DFT results

HfP2S6 (Fdd2, #43) by HSE => computed smallest direct gap 3.380 eV
w-AlN, ε_[0001] = -0.5%, uniaxial by GW (G0W0 from LDA) => computed smallest direct gap 5.846 eV; vs experiment: unstrained AlN (P63mc): band gap 6.0 eV (direct)
Ag3Al4 (I4/mmm) by r²SCAN (remark: doubtful) => density of states within about 0.2 eV of the Fermi energy 0.274 states/eV per atom
Ag3Cd (P63/mmc, #194), ε_[11-20] = -1%, uniaxial by GGA-PBE => computed bandgap 0.00 eV
NbCoPb (F-43m) by GGA-PBE => volume 18.5 Å³ per atom
MoReSSe3 (P3m1, #156), at a pressure of 2 GPa by DFT-LDA => volume 18.2 Å³ per atom
Hf2NbSe8Zr (P-4m2, #115) by r²SCAN => computed bandgap 0.00 eV
Co3Pd (R-3m, #166), (0001) in-plane biaxial strain of -1.5% by rSCAN => density of states within about 0.2 eV of the Fermi energy 0.899 states/eV per atom, mean Fermi speed 3.480 10⁵ m/s, near-E_F spin polarization -68.45 %, maximum site-projected spin moment 1.984 Bohr magnetons
Ag5Cr2O6 (P-31m, #162) by PBE+U => formation enthalpy -1.10 eV per atom
Mg2SnGeO6 (R3) by SevenNet-0 (machine-learned potential) => volume 10.9 Å³ per atom
ordered Ge0.2Si0.8C (P3m1, #156), (0001) biaxial strain, ε_∥ = +1%, ε_⊥ = 0 by GGA-PBEsol => mean nearest-neighbor separation 1.900 Å, minimum first-shell coordination distance d_min of C 1.889 Å, longest C bond length in the first coordination shell 1.993 Å
Ge2PbSn (P3m1, #156) by GGA-PBEsol (remark: doubtful: it includes the strain energy of another functional's geometry) => formation enthalpy 0.17 eV per atom
O3PbZr (Amm2, #38), (100) in-plane biaxial strain of -3% by PET-MAD-S 1.6 (machine-learned potential) (remark: without LO-TO splitting) => top zone-centre optical mode 638 cm-1
RuNiCu (P3m1) by PET-OMat-S (machine-learned potential) => Hill-averaged shear modulus G_H 91.91 GPa, isotropic Young's modulus in the Voigt–Reuss–Hill (VRH) scheme 238.7 GPa, stiffness matrix element C11 360.6 GPa, stiffness matrix element C12 137.9 GPa, stiffness matrix element C13 112.4 GPa, stiffness matrix element C33 335.8 GPa
Sb, sheet by GGA-PBEsol => average in-plane Young's modulus Y_2D 39.89 N/m
Co8GeSi7 (Cm) by MACE-MPA-0 (machine-learned potential) => volume 11.8 Å³ per atom
Mn3Fe3Sn2 (P-6m2), +3% biaxial strain in the (0001) plane, other dimensions held by r²SCAN (remark: doubtful: the cell may not be fully relaxed) => total magnetic moment per atom 2.29 μB per atom
omega-phase Ti, ε_[11-20] = -0.5%, uniaxial by GGA-PBE => density of states within about 0.2 eV of the Fermi energy 0.979 states/eV per atom, mean Fermi speed 2.217 10⁵ m/s, energy relative to the unstrained structure 0.223 meV per atom, uniaxial normal stress (compression negative) -0.795 GPa
CoPtSi2 (P21, #4) by GGA-PBE => average distance from the Pt site to its 13 nearest neighbors 2.717 Å
AlFe (Pm-3m, #221), (001) in-plane biaxial strain of +2% by GGA-PBEsol => computed bandgap 0.00 eV; vs experiment: unstrained AlFe (Pm-3m): band gap 0 eV (metallic, no gap)
AlAs3Ga2 (Imm2, #44) by GGA-PBE => bulk modulus K 63 GPa
Ni2O4PdPt (C2/m, #12) by DFT-LDA => formation enthalpy -0.98 eV per atom
Co8MoNb2Ti (P3m1, #156) by GGA-PBEsol => crystal density 9.303 g/cm³, mean nearest-neighbor separation 2.437 Å, cell parameter a 4.666 Å, unit-cell edge length c 7.584 Å, average distance from the Mo site to its 16 nearest neighbors 2.745 Å
AuCu2PdSn2 (I4mm, #107) by GGA-PBE => computed bandgap 0.00 eV